DFT results

the Mg-Ti-Zn compound MgTiZn2 (Fm-3m, cubic) was studied in GGA-PBEsol, where its frequency of the lowest Γ-point optical mode (negative values denote imaginary frequencies) equals 140.6 cm-1 and its electronic mean free path ℓ at 300 K equals 11.16 nm.
Mg2AgZn2Hg (C2/m) was studied in HSE, where its B_0 equals 68 GPa.
Within r²SCAN, the Hf-Ta-W-Mo compound HfTaWMo (Cmm2, orthorhombic) is found to have a calculated density of 15.22 g/cm3, a mean nearest-neighbour distance of 2.747 angstrom, a unit-cell parameter a of 3.270 angstrom, a b of 4.730 angstrom, a cell length c of 9.021 angstrom and a ⟨d_NN⟩ (Hf site, 14-fold coordination) of 3.051 angstrom.
the Lu-Zn-Ga compound LuZnGa2 (P4/mmm, tetragonal) was studied in WC, where its mean atomic volume equals 17.4 Å³ per atom.
Within GGA-PBEsol, lithium copper bismuth sulfide (LiCu2BiS4) (I-42m, tetragonal) ((001) biaxial strain, ε = +0.75%) is found to have a mean atomic volume of 20.5 Å³ per atom.
the Hf-Pt-Ni-Zn compound HfPtNiZn (F-43m, cubic) ((111) biaxial strain, ε = +2%) was studied in HSE, where its mean atomic volume equals 15.6 Å³ per atom.
Within GGA-PBEsol, the Y-Rh-Pt-Pd compound YRhPtPd (Pmmm, orthorhombic) is found to have a Poisson's ratio (Hill) of 0.311, a polycrystalline longitudinal sound velocity of 4.687 km/s, a polycrystalline transverse sound velocity of 2.453 km/s and a Θ_D (elastic) of 321.5 K.
Within GGA-PBEsol, the Y-Ni-In compound Y2NiIn (P4/mmm, tetragonal) is found to have a formation energy per atom of -0.46 eV/atom.
InGaS3 (Cmc21) was studied in DFT-LDA, where its mean atomic volume equals 21.4 Å³ per atom.
ZrSiC2 (P3m1, trigonal) was studied in PET-OMAD-S (machine-learned potential), where its elastic tensor component C44 equals 31.02 GPa, its Poisson's ratio (Hill) equals 0.348, its polycrystalline longitudinal sound velocity equals 7.126 km/s, its polycrystalline transverse sound velocity equals 3.445 km/s and its Θ_D (elastic) equals 487.4 K.
Within PET-OMAD-S (machine-learned potential), Ta2V2CN (P3m1, trigonal) is found to have a formation energy per atom of -0.77 eV/atom.
the Mg-Cd-In compound Mg9CdIn2 (P-3m1, trigonal) was studied in DFT-LDA (remark: doubtful: it includes the strain energy of another functional's geometry), where its formation energy per atom equals -0.09 eV/atom.
calcium barium titanium oxide (CaBaTi2O6) (Amm2, orthorhombic) was studied in GGA-PBEsol (remark: doubtful: two programs disagree under PBEsol), where its B_0 equals 103 GPa.
cesium gold antimonide (Cs2AuSb) (Cmcm, orthorhombic) was studied in r²SCAN, where its average ε_∞ equals 6.392 and its long-wavelength index of refraction (isotropic average) equals 2.528.
magnesium tungsten sulfide (MgWS4) (C2/c, monoclinic) was studied in DFT-LDA, where its mean atomic volume equals 20.4 Å³ per atom.
Within GGA-PBEsol, Ba3SrSi2S8 (C2, monoclinic) is found to have a Θ_D (elastic) of 239.4 K.
LaCuAl2Ga (I4mm) (+1.5% biaxial strain in the (001) plane) was studied in r²SCAN, where its frequency of the lowest Γ-point optical mode (negative values denote imaginary frequencies) equals 104.7 cm-1.
In experiments on NbB (Cmcm), a = 3.297, b = 8.722, c = 3.165 Å (on the paper's own axes). In experiments on unstrained NbB (Cmcm), the density is 7.5 g/cm³. Within r²SCAN, CrB-type NbB ((010) biaxial strain, ε = +1.5%) is found to have a unit-cell parameter a of 3.348 angstrom, a b of 8.687 angstrom, a cell length c of 3.214 angstrom, a calculated density of 7.370 g/cm3, a mean nearest-neighbour distance of 2.173 angstrom and a minimum distance from Nb to its nearest neighbors of 2.437 angstrom.
Within GGA-PBEsol, NbRu2Mn (Fm-3m) (remark: doubtful: the average over energy may be far from the value at the Fermi level itself, and can even change the other way) is found to have a density of states N(E) averaged over approximately E_F ± 0.4 eV of 0.707 states/eV per atom.
Ba2Br5 (Ibam) (-2.25% biaxial strain in the (001) plane, other dimensions held) was studied in HSE, where its density of states N(E) averaged over approximately E_F ± 0.4 eV equals 0.173 states/eV per atom, its E(ε) − E(0) equals 6.256 meV per atom and its ⟨σ_∥⟩ (tension positive) equals -1.433 GPa.
sodium silver gold carbide (Na3Ag2AuC6) (C2/m, monoclinic) was studied in r2SCAN+SOC, where its calculated VBM–CBM gap equals 1.19 eV.
PtSi2 (Fm-3m) was studied in WC, where its density of states N(E) averaged over approximately E_F ± 0.2 eV equals 0.292 states/eV per atom.
Within optB88-vdW, cesium lithium rhodium fluoride (Cs2LiRhF6) (P-3m1, trigonal) is found to have a calculated minimum vertical band gap of 2.177 eV.
ZrTa2Mo (P4/mmm) was studied in r²SCAN, where its mean atomic volume equals 18.6 Å³ per atom.
Within TM, Sn7Ge6PbSi2 (Pm, monoclinic) is found to have a density of states N(E) averaged over approximately E_F ± 0.4 eV of 0.103 states/eV per atom.
Within GGA-PBEsol, cobalt aluminum germanide (Co2AlGe2) (P-3m1, trigonal) is found to have a density of states N(E) averaged over approximately E_F ± 0.2 eV of 0.367 states/eV per atom, a Hill shear modulus of 73.33 GPa, an E_VRH of 190.3 GPa, an elastic tensor component C11 of 240.2 GPa, an elastic tensor component C12 of 92.02 GPa and an elastic tensor component C13 of 102.3 GPa.
Within GGA-PBEsol, the Ta-Nb-Rh-In compound TaNb3Rh4In2 (Amm2, orthorhombic) is found to have a mean atomic volume of 16.5 Å³ per atom.
L12 Ni3Ge (Pm-3m) (+1.6% uniaxial strain along [111]) was studied in GGA-PBEsol, where its mean atomic volume equals 11.0 Å³ per atom.
Within GGA-PBEsol, titanium niobium antimonide (TiNb5Sb2) (P-4m2, tetragonal) is found to have a frequency of the lowest Γ-point optical mode (negative values denote imaginary frequencies) of 103.8 cm-1.
Hf3Si3N8 (R-3m, rhombohedral) was studied in HISS+SOC, where its mean atomic volume equals 10.5 Å³ per atom.
Within GGA-PBEsol, lanthanum gold zinc silicide (LaAuZn2Si) (Imm2, orthorhombic) is found to have a formation energy per atom of -0.58 eV/atom.
Within GGA-PBEsol, Ba2LuPO6 (Fm-3m) (remark: doubtful) is found to have a hole effective mass (harmonic mean over directions) of 1.847 m₀.